| crystal | space group | case | method | remark | result | measured |
|---|---|---|---|---|---|---|
| NbTa$_3$CN$_3$ | #8 | under 6 GPa pressure | DFT-r2SCAN | - | calculated band gap 0.00 eV | - |
| AlGa$_2$GdO$_6$ | #146 | - | MACE-MPA-0 (machine-learned potential) | - | energy of formation -2.63 eV per atom | - |
| ZrSSe | - | two-dimensional crystal | DFT-HSE06 | - | calculated smallest direct gap 2.078 eV | - |
| Cd$_5$SnO$_6$ | #157 | - | MACE-MPA-0 (machine-learned potential) | without LO-TO splitting | top optical phonon 425 cm⁻¹ | - |
| SiGe | Pmma | +5.4% shear strain between [010] and [100] | MACE-MPA-0 (machine-learned potential) | without LO-TO splitting | top optical phonon 413 cm⁻¹ | Si0.5Ge0.5 (diamond-type random alloy, Fd-3m): highest zone-centre phonon = 490 cm⁻¹ (film, 300 K, Raman scattering) |
| PbSi$_3$C$_4$ | #38 | - | GLLB-SC | - | hole mass (harmonic mean over directions) 0.398 m_e | - |
| Na2MgCd | P63/mmc | - | DFT (LDA) | doubtful | lowest optical phonon at the zone centre (negative if imaginary) 39.80 cm⁻¹ | - |
| GdRu2Ge2 | I4/mmm | -1% biaxial strain in the (001) plane | DFT-PBEsol | - | volume 17.3 Å³ per atom | - |